Calculated properties

pyrite-type platinum dibismuthide
functional: LDA
remark: doubtful
density of states within about 0.4 eV of the Fermi level: 0.367 states/eV per atom

delta-AuSn, (11-20)-plane biaxial strain: +1.6%, cell clamped out of plane
functional: PBE
remark: doubtful
energy relative to the unstrained cell: 6.209 meV/atom

In3N2As (P3m1)
functional: PBE
density of states within about 0.2 eV of the Fermi level: 0.166 states/eV per atom

LiAsCl₆ (R-3)
functional: PBEsol
bulk modulus: 17 GPa

hexagonal diamond elemental silicon, +3% biaxial strain parallel to (10-10)
functional: modified Tersoff (force field)
volume: 21 Å³ per atom
measured: unstrained Si (Fd-3m): volume = 20.02 Å³/atom (298 K, diffraction)

MgZnSe₂ (R-3m), -1% biaxial strain parallel to (0001)
functional: SevenNet-l3i5 (machine-learned potential)
energy relative to the unstrained cell: 1.711 meV/atom
mean in-plane stress, positive in tension: -1.377 GPa

Li₄ClF₃ (Pm-3m)
functional: LDA
remark: doubtful: the cell and its end members may not have kept one structure
energy of mixing from LiF and LiCl in the Fm-3m structure: 173.3 meV/atom

ScGaN₂ (R-3m)
functional: PBEsol
hole mass (harmonic mean over directions): 0.624 m_e